Computed values

- La2MnZnAs2S2 in P-4m2, +0.5% biaxial strain in the (100) plane: HSEsol computed band gap 0.76 eV
- Cd₂SeTe in #115, ε_[100] = +3%, uniaxial: Stillinger-Weber (force field) energy relative to the unstrained cell 5.322 meV/atom, uniaxial stress, positive in tension 1.848 GPa
- RuNi₂Al₃ in #123: DFT (LDA) computed band gap 0.00 eV
- La₂Hf₂SiO₉ in #12, lattice parameters set to La₂Ti₂SiO₉ values: DFT (r2SCAN) mean electron effective mass 1.19 electron masses
- CdSbO2F in P21/m: HSE06+D3 computed band gap 3.09 eV
- ZnInAsSe in R3m, +4.5% biaxial strain in the (0001) plane: HSEsol onset of strong absorption (10 per μm) 1.948 eV, reflectance at 589 nm 29.11 %, refractive index at 589 nm 3.250, extinction coefficient at 589 nm 0.525, refractive index at 193 nm 1.777, extinction coefficient at 193 nm 1.942
- WAlO4 in Immm, at 15 GPa: DFT (r2SCAN) (remark: doubtful: the cells may differ in a second way, such as a distortion that only some of them made, so their differences needn't come from the stated change) volume 9.6 Å³ per atom [experimental value: WAlO4 (C2/m) at ambient pressure: volume 9.78 Å³/atom (diffraction)]
- Sr₂Pt₄Ga₃Al in #115, ε_[001] = -1%, uniaxial: PET-MAD-S 1.6 (machine-learned potential) energy relative to the unstrained cell 0.257 meV/atom, uniaxial stress, positive in tension -0.415 GPa